Simulation summary

[r²SCAN] ordered HgSe0.25S0.75 (P-43m, No. 215): V/N = 26.9 Å^3/atom
[r²SCAN] Ca7BeMo8O32 (P1, No. 1): V/N = 12.9 Å^3/atom
[GGA-PBEsol] Nb4AlC2 (Cmcm): V/N = 13.8 Å^3/atom
[HSEsol] BiIn31Te32S16 (Cm): V/N = 32.4 Å^3/atom
[r²SCAN] Rb4IrO4 (C2/m, No. 12): V/N = 21.4 Å^3/atom
[r²SCAN] Nb3Be3B (Cmcm, No. 63): V/N = 11.9 Å^3/atom
[r²SCAN] NdTe3 (Cmcm, No. 63): V/N = 32.3 Å^3/atom; vs experiment: NdTe3 (Ama2): volume = 30.64 Å³/atom (diffraction)
[r²SCAN] Ti36In18N17F (P-3m1, No. 164), spin-unpolarized: V/N = 14.4 Å^3/atom
[r²SCAN] Ir (Pm-3m, No. 221), spin-unpolarized: V/N = 14.5 Å^3/atom; vs experiment: Ir (Fm-3m): volume = 14.15 Å³/atom (diffraction)
[r²SCAN+rVV10] TbSb3S6 (P21/m): V/N = 24.4 Å^3/atom
[r²SCAN] NiCu2H (P4/nmm, No. 129): V/N = 8.8 Å^3/atom
[GGA-PBEsol] Fe64NiSi63 (Pm-3m): V/N = 10.2 Å^3/atom
[r²SCAN] BaY2PtO5 (P4/mbm): V/N = 14.0 Å^3/atom
[r²SCAN] La2Pd6P3 (P-62m, No. 189): V/N = 18.1 Å^3/atom
[r²SCAN+rVV10] Ca2Pt3O8 (R-3m, No. 166): V/N = 13.1 Å^3/atom; vs experiment: volume = 13.13 Å³/atom (diffraction)
[r²SCAN] Er2PdAl3 (P6_3/mmc, No. 194): V/N = 19.0 Å^3/atom
[r²SCAN+rVV10] Rb2PdP2 (Cmcm, No. 63): V/N = 28.2 Å^3/atom
[r²SCAN+U] SrCu4F12 (C2/m, No. 12): V/N = 13.1 Å^3/atom
[r²SCAN] LaY3Sc4O12 (Pm, No. 6): V/N = 12.5 Å^3/atom
[GGA-PBEsol] inverse perovskite Sc3AlC: V/N = 17.8 Å^3/atom
[r²SCAN+rVV10] MgZrO3 (R32): V/N = 11.6 Å^3/atom
[r²SCANh] Y12Bi3NbO28 (C2/m): V/N = 13.6 Å^3/atom
[HSE] Y2Ti3O9 (Pnma, No. 62): V/N = 11.6 Å^3/atom
[r²SCAN] Y2Ni16Zn (R3m, No. 160): V/N = 12.3 Å^3/atom
[r²SCAN] Sc2AuZn16 (R3m): V/N = 15.1 Å^3/atom
[r²SCAN] Mg8FeAl15O32 (R-3m, No. 166): V/N = 9.5 Å^3/atom
[r²SCAN] Y3Fe2Ru4 (P-1, No. 2): V/N = 17.4 Å^3/atom
[r²SCAN] Sc22Ge20B (I4mm), no spin: V/N = 19.0 Å^3/atom
[r²SCAN+rVV10] NaBiTe2 (R-3m, No. 166): V/N = 32.3 Å^3/atom
[r²SCAN] Mg5GaSn (P4/mmm): V/N = 22.0 Å^3/atom
[r²SCAN] NdIr2B2 (Fddd, No. 70): V/N = 15.0 Å^3/atom
[r²SCAN] GaSe2 (P-1, No. 2): V/N = 27.3 Å^3/atom